Calculated properties

Ca$_{2}$TiZrO$_{6}$ (#123), P = 4 GPa | rigid-ion Morse (force field) | volume 12.5 Å3/atom
RuVO$_{4}$ (#65) | DFT-PBE | volume 10.2 Å3/atom
FeGe$_{2}$V$_{2}$O$_{8}$ (#14) | PBE+U | volume 12.1 Å3/atom
Ba$_{3}$BAsO$_{3}$ (#194) | DFT-PBE | volume 23.4 Å3/atom [expt.: volume = 22.50 Å³/atom (diffraction)]
BaSrZr$_{2}$O$_{6}$ (#38) | SevenNet-l3i5 (machine-learned potential) | volume 15.1 Å3/atom
6H-SiC, biaxially strained by +2% in the (0001) plane | DFT-PBEsol | volume 10.7 Å3/atom [expt.: unstrained SiC (6-layer polytype, P63mc): volume = 10.36 Å³/atom (diffraction)]
TiS (#194), ε_[11$\bar{2}$0] = -1.5%, uniaxial | DFT-PBEsol | volume 14.2 Å3/atom [expt.: unstrained TiS (P63/mmc): volume = 15.18 Å³/atom (diffraction)]
Ca$_{2}$SnSb (#38) | DFT-PBEsol | volume 28.9 Å3/atom
cubic LiNbO$_{3}$ | MACE-MPA-0 (machine-learned potential) | volume 12.7 Å3/atom [expt.: LiNbO3 (R3c): volume = 10.55 Å³/atom (diffraction)]
Cd$_{4}$S$_{3}$Se (#156), biaxially strained by -0.5% in the (0001) plane | Stillinger-Weber (force field) | volume 25.3 Å3/atom
Zn$_{2}$GeHfO$_{6}$ (#146) | AM05 | volume 10.7 Å3/atom
Ga$_{2}$AlP$_{3}$ (#156) | DFT-PBEsol | volume 20.2 Å3/atom
FeCoNi (Imm2) | DFT-PBEsol | volume 10.7 Å3/atom
Cs2AgSbI6 (Fm-3m) | DFT-PBEsol | volume 41.3 Å3/atom
Zr$_{2}$Mo$_{2}$C$_{3}$Si (#186), ε_[1$\bar{1}$00] = +1.5%, uniaxial | DFT-r2SCAN | volume 13.0 Å3/atom
RuNiAl$_{2}$ (#123) | DFT-PBEsol | volume 12.5 Å3/atom
K2PdBr4 (P4/mmm) | DFT-r2SCAN | volume 34.0 Å3/atom [expt.: volume = 33.79 Å³/atom (diffraction)]
rutile SnO$_{2}$, biaxially strained by +0.5% in the (001) plane | PET-MAD-S 1.6 (machine-learned potential) | volume 12.2 Å3/atom [expt.: unstrained SnO2 (P42/mnm): volume = 11.91 Å³/atom (diffraction)]
La$_{2}$NiZnS$_{6}$ (#148) | BLYP | volume 21.8 Å3/atom
pyrite-type ZnSe$_{2}$ | DFT (LDA) | volume 19.9 Å3/atom
Ti$_{2}$NbVO$_{8}$ (#12), P = 1.5 GPa | DFT (LDA) | volume 10.3 Å3/atom
S (#221) | DFT-PBE | volume 17.1 Å3/atom [expt.: S (Fddd): volume = 25.32 Å³/atom (diffraction)]
SiSn (#221), P = 2 GPa | CHGNet 0.3.0 (machine-learned potential) | volume 21.1 Å3/atom
Nb2AsP (Imm2) | PET-OMat-S (machine-learned potential) | volume 17.0 Å3/atom
NbWMo$_{2}$Se$_{8}$ (#156), biaxially strained by -1% in the (0001) plane | PBE+D3(BJ) | volume 19.8 Å3/atom
Li2YBiS4 (C2/m) | LAK | volume 21.7 Å3/atom
Y$_{5}$Pb$_{3}$ (#193) | PET-OMAD-S (machine-learned potential) | volume 28.4 Å3/atom
SnSiGe2 (P3m1), P3m1 order with 33% unlike pairs | DFT-PBEsol | volume 24.9 Å3/atom
Na2MnNiO4 (I-4m2), -2.4% biaxial strain in the (100) plane | DFT-PBEsol | volume 9.5 Å3/atom
BiSbSe$_{3}$ (#62) | PET-OMat-S+D3(BJ) (machine-learned potential) | volume 26.8 Å3/atom
Na$_{2}$Te (#194) | SevenNet-0 (machine-learned potential) | volume 28.3 Å3/atom [expt.: Na2Te (Fm-3m): volume = 32.60 Å³/atom (diffraction)]
ScGaO3 (P63/mmc), +2.4% biaxial strain in the (11-20) plane | DFT-r2SCAN | volume 11.3 Å3/atom